GaAlPBi (Pmm2) by HSE06 (remark: doubtful: it includes the strain energy of another functional's geometry) -> enthalpy of formation -0.2 eV atom⁻¹
Li3YSc2S3Te3 (P31m) by PET-MAD-S 1.6 (machine-learned potential) -> Voigt–Reuss–Hill shear modulus 19.43 GPa, polycrystalline Young's modulus (Hill) 50.64 GPa, max. Γ phonon freq. (computed cell) 392.9 cm-1, alloy formation enthalpy from the P3m1 parent compounds LiYSTe and LiScSTe 2.360 meV per atom, ν (Hill average) 0.303, longitudinal sound velocity vl (polycrystalline) 4.257 km s⁻¹
alpha-As₂Te₃ (C2/m), under biaxial strain of -1% in the (001) plane by r2SCAN+D3(BJ) -> average volume per atom 29 A^3/atom [expt.: unstrained As2Te3 (C2/m): volume = 28.47 Å³/atom (diffraction)]
Cs₈AsPI₂ (C2/m) by LAK (remark: doubtful: it includes the strain energy of another functional's geometry) -> enthalpy of formation -0.8 eV atom⁻¹